Simulation summary

GeZn5O6 (P3m1) by HSE06@PBE => calculated band-gap energy 1.3 eV
FeCo2NiB4 (Pm) by MACE-MPA-0 (machine-learned potential) => bulk elastic modulus 264 GPa
ZrTiO4 (zirconium titanate) (I-4m2), +3% (001) biaxial strain by GW (G₀W₀@PBE) => calculated minimum direct energy gap 3.842 eV; vs measured: unstrained ZrTiO4 (alloy, Pbcn): band gap = 3.65 eV (diffuse reflectance at room temperature)
YAl2N3 (P-3m1) by DFT-PBE => lowest optical phonon frequency at Γ (imaginary shown as negative) 132.7 cm⁻¹
antiperovskite Sc3BIn (Pm-3m) by DFT-PBE => average DOS within approximately ±0.2 eV of the Fermi level 0.957 states/eV per atom
PtAu (P-6m2), +1.5% (0001) biaxial strain by revPBE => lowest optical phonon frequency at Γ (imaginary shown as negative) 25.31 cm⁻¹
Ga2AlB3N6 (P3m1) by DFT (LDA) => average volume per atom 10 Å^3/atom
SnGe3Se4 (Pm) by rev-vdW-DF2 => hole conductivity effective mass (directional harmonic mean) 0.360 m_e
corundum-type titanium(III) oxide (R-3c), +2% (10-10) biaxial strain by DFT-PBE (remark: doubtful) => average DOS within approximately ±0.2 eV of the Fermi level 0.478 states/eV per atom
SnSiO4 (Cmmm), under uniaxial strain of -0.8% in the [100] direction by DFT-PBEsol => static dielectric constant ε0 13
LiFeS2 (P-3m1), +5.4% shear strain between [0001] and [1-100] by DFT (LDA) => net spin moment 0.2 Bohr magnetons per atom
Ga5Al2NAs6 (Cm) by DFT-PBEsol => average volume per atom 21 Å^3/atom
MgMnO2 (Cm) by SCAN (remark: not the ground state; doubtful: it includes the strain energy of another functional's geometry) => E_f -2.3 eV atom⁻¹
MnS (Cmc21) by DFT-PBE => longest center-to-vertex distance in the S coordination polyhedron 2.383 Å
In2Ga3As5 (C2) by DFT-PBE => lowest optical phonon frequency at Γ (imaginary shown as negative) 66.72 cm⁻¹
hexagonal GST (P-3m1), under 4.5 GPa by rev-vdW-DF2 => average volume per atom 28 Å^3/atom
β-tin nitride by r²SCAN+rVV10 => conduction-band effective mass 0.10 m_e
Cd2SSe (R3m) by HSE06@PBE => calculated minimum direct energy gap 1.542 eV
Cs2NaAlF6 (Fm-3m) by AM05 (remark: doubtful) => hole conductivity effective mass (directional harmonic mean) 3.122 m_e
CuGaCd (Pmmm) by DFT (LDA) => average volume per atom 17 Å^3/atom
wurtzite aluminum nitride, under uniaxial strain of -0.75% in the [11-20] direction by r²SCAN+D3(BJ) => calculated minimum direct energy gap 4.824 eV; vs measured: unstrained AlN (P63mc): band gap = 5.9 eV
HMnO2 (Pmn21) by DFT (r2SCAN) (remark: not the ground state) => average volume per atom 8 Å^3/atom; vs measured: HMnO2 (Pnma): volume = 8.72 Å³/atom (diffraction)
cubic HfO2 (Fm-3m) by DFT (r2SCAN) (remark: doubtful: it includes the strain energy of another functional's geometry) => E_f -3.7 eV atom⁻¹; vs measured: HfO2 (monoclinic, P21/c): formation enthalpy = -1144.7 kJ/mol (298 K)
MnPtTe2 (Imm2), +3.6% (001) biaxial strain by PET-OMat-S (machine-learned potential) => average volume per atom 23 Å^3/atom
CoPdGe (P4/nmm), in the unit cell of IrPdGe by DFT (r2SCAN) => average DOS within approximately ±0.2 eV of the Fermi level 0.503 states/eV per atom, spin polarization near the Fermi level -60.24 %, largest local magnetic moment (spin contribution) 1.272 Bohr magnetons
Cu2H (C2/m), in the unit cell of V2H by vdW-DF-cx => calculated band-gap energy 0.0 eV
Mg3P2 (magnesium phosphide) (P-3m1) by DFT-PBEsol => average volume per atom 19 Å^3/atom; vs measured: Mg3P2 (Pn-3m): volume = 20.75 Å³/atom (diffraction)
Ca2NI (R-3m) by DFT-PBE => average volume per atom 23 Å^3/atom
L21 VMn2Al by DFT (LDA) (remark: doubtful) => lowest optical phonon frequency at Γ (imaginary shown as negative) 260.4 cm⁻¹
Zn6CN2Te (Pmn21), +3.6% biaxial strain in the (100) plane by DFT-PBE => strain energy 9.133 meV/atom, mean in-plane stress σ∥ (positive = tensile) 2.141 GPa
In4Ga4P5As3 (P1) by HSE06@PBE => calculated minimum direct energy gap 0.974 eV
PdAu2In3 (R3m) by DFT-PBEsol => average DOS within approximately ±0.2 eV of the Fermi level 0.404 states/eV per atom